Computed values

- iron nickel boride (Fe7NiB4) (Amm2), pressurized to 2.5 GPa: PBE lattice constant a 4.209 Å, lattice constant b 7.101 Å, lattice constant c 7.139 Å, density 7.673 g/cm³, mean distance to the nearest neighbour 2.113 Å
- Au2CuInSb (P3m1): r²SCAN lattice constant a 4.541 Å, lattice constant c 5.716 Å, density 11.29 g/cm³, mean distance to the nearest neighbour 2.713 Å
- Zn2SnGeN4 (Pc): PBEsol lattice constant a 5.335 Å, lattice constant b 6.582 Å, lattice constant c 5.629 Å, density 6.354 g/cm³, mean distance to the nearest neighbour 1.946 Å, β of the conventional cell 90.08 °
- intermetallic AgAu2 (Cmcm), -0.5% biaxial strain parallel to (001): PBE lattice constant a 4.152 Å, lattice constant b 12.30 Å, lattice constant c 4.188 Å, density 15.58 g/cm³, mean distance to the nearest neighbour 2.912 Å, shortest distance from Ag to its first shell of neighbours 2.912 Å
- alpha-WSnO4, +2% biaxial strain parallel to (100): PBEsol lattice constant a 5.519 Å, lattice constant b 11.98 Å, lattice constant c 5.080 Å, density 7.248 g/cm³, mean distance to the nearest neighbour 1.920 Å, shortest distance from Sn to its first shell of neighbours 2.207 Å [experiment: WSnO4 (Pnna): a = 5.627, b = 11.649, c = 4.997 Å (diffraction, on the paper's own axes)]
- IrCo (P63/mmc), +2.4% biaxial strain in the (0001) plane: PBE (remark: not the ground state) lattice constant a 2.732 Å, lattice constant c 8.293 Å, density 15.56 g/cm³, mean distance to the nearest neighbour 2.605 Å, shortest distance from Ir to its first shell of neighbours 2.605 Å, longest distance from Ir to its first shell of neighbours 2.732 Å
- L12 MnNi3 (Pm-3m): PBE lattice constant a 3.566 Å, density 8.460 g/cm³, mean distance to the nearest neighbour 2.522 Å, shortest distance from Ni to its first shell of neighbours 2.522 Å, longest distance from Ni to its first shell of neighbours 2.522 Å [experiment: a = 3.59 Å (L1_2)]
- NiTi2S2Se2 (Cm), -1% [100] uniaxial strain: PBEsol lattice constant a 12.69 Å, lattice constant b 3.427 Å, lattice constant c 5.910 Å, density 5.462 g/cm³, mean distance to the nearest neighbour 2.384 Å, shortest distance from S to its first shell of neighbours 2.281 Å
- berlinite AlPO4 (P3221): PBE lattice constant a 5.055 Å, lattice constant c 11.16 Å, density 2.459 g/cm³, mean distance to the nearest neighbour 1.578 Å [experiment: a = 4.942, c = 10.97 Å (berlinite, α-quartz type), density = 2.57 g/cm³ (printed as specific gravity)]
- Cd4As2S (P3m1): PBEsol lattice constant a 4.453 Å, lattice constant c 11.66 Å, density 5.237 g/cm³, mean distance to the nearest neighbour 2.519 Å, shortest distance from As to its first shell of neighbours 2.466 Å, longest distance from As to its first shell of neighbours 2.902 Å
- wurtzite AlSb: PBE lattice constant a 4.390 Å, lattice constant c 7.223 Å, density 4.098 g/cm³, mean distance to the nearest neighbour 2.692 Å [experiment: AlSb (cubic, F-43m): density = 4.26 g/cm³ (298 K)]
- alpha-GeSe (Pnma): rev-vdW-DF2 lattice constant a 11.07 Å, lattice constant b 3.898 Å, lattice constant c 4.372 Å, density 5.335 g/cm³, mean distance to the nearest neighbour 2.584 Å [experiment: a = 10.82, c = 4.403 Å (orthorhombic black-phosphorus-like, Pnma setting, X-ray diffraction, on the paper's own axes), density = 5.6 g/cm³ (orthorhombic, 298 K)]